Computed values

According to r²SCAN, SnC (P63mc, #186) ((0001) biaxial strain, ε = +3%) (remark: doubtful) has an E_strain of 28.16 meV per atom.

In experiments on NaBiS2 (alloy, Fm-3m), the band gap is 1.4 eV (nanostructure, optical absorption). At the GGA-PBEsol level, NaBiS2 (R-3m, #166) ((0001) biaxial strain, ε = +0.75%) shows a calculated smallest direct gap of 1.467 eV.

At the HSE level, a two-dimensional structure of MgCdCl4 (+2% in-plane uniaxial strain perpendicular to the shortest lattice vector) shows an electron affinity χ of 3.1 eV.

According to GGA-PBE, CoAl3 (Pm-3m, #221) (uniaxial strain ε = +1.5% along [111]) (remark: without LO-TO splitting) has a maximum zone-center phonon frequency (no LO-TO splitting) of 412 cm^-1.

At the GGA-PBEsol level, Au2AgInSn4 (Pmn21) (at 0.5 GPa) shows a mean atomic volume of 24 Å³ per atom.

According to MACE-MPA-0 (machine-learned potential), NiPtCd2Al8 (P2/m, #10) ((001) biaxial strain, ε = +0.75%) has a mean atomic volume of 19 Å³ per atom.

At the GGA-PBEsol level, TaSi2 (Fddd, #70) shows a density of states at the Fermi energy of 0.311 states/eV per atom.

Experiment gives In2O3 (Ia-3) an optical gap of 3.75 eV (direct, undoped). At the HSE level, rh-In2O3 shows a calculated smallest direct gap of 2.727 eV.